HSE run on rhombohedral LiCa3CoO6 (R-3c) finished: calculated direct band gap = 1.80 eV
HSE run on MgNb2O4 (Pnnm) finished: calculated direct band gap = 2.24 eV
HSE run on Y2Zr2O7 (Fd-3m) finished: calculated direct band gap = 4.46 eV, calculated E_g (with SOC) = 4.41 eV
HSE run on Y3BiO6 (Ia-3) finished: calculated direct band gap = 3.53 eV, calculated E_g (with SOC) = 3.25 eV, ρ = 6.18 g/cm3, ΔE vs. competing phases = 42 meV atom⁻¹
HSE run on orthorhombic CoAsP (Pbca) finished: calculated direct band gap = 1.31 eV, calculated E_g (with SOC) = 1.20 eV
HSE run on monoclinic uranyl sulphate (C2/m) finished: calculated direct band gap = 4.12 eV
HSE run on rhombohedral LuAuS2 (R-3m) finished: calculated direct band gap = 3.67 eV, ρ = 7.06 g/cm3, ΔE vs. competing phases = 17 meV atom⁻¹
r2SCAN+rVV10 run on hexagonal Ba2Pt3Ge3 (P63/mcm) finished: calculated direct band gap = 0.22 eV
HSE run on cubic barium metatantalate (Fm-3m) finished: calculated direct band gap = 3.43 eV [experiment: BaTa2O6 (tetragonal, P4/mbm): band gap 3.8 eV]
HSE run on cubic Cs3Ga9Al4As10 (Pm-3) finished: calculated direct band gap = 0.08 eV
HSE run on scheelite-type lutetium vanadate (I41/a) finished: calculated direct band gap = 4.19 eV [experiment: LuVO4 (I41/amd): optical gap 3.76 eV (at an unstated temperature, by optical absorption, on a single crystal)]
r²SCAN run on Rb2TiO3 (C2/c) finished: calculated direct band gap = 3.94 eV
HSE run on orthorhombic ZnGeMoO6 (Pbcn) finished: calculated direct band gap = 3.78 eV, calculated E_g (with SOC) = 3.78 eV, ρ = 5.91 g/cm3, ΔE vs. competing phases = 58 meV atom⁻¹
HSE run on rhombohedral LiPaO3 (R-3c) finished: calculated direct band gap = 5.27 eV
HSE run on MgHgS2 (I-42d) finished: calculated direct band gap = 2.26 eV, calculated E_g (with SOC) = 2.25 eV
HSE run on Bi2Te3O12 (P-3m1) finished: calculated direct band gap = 4.13 eV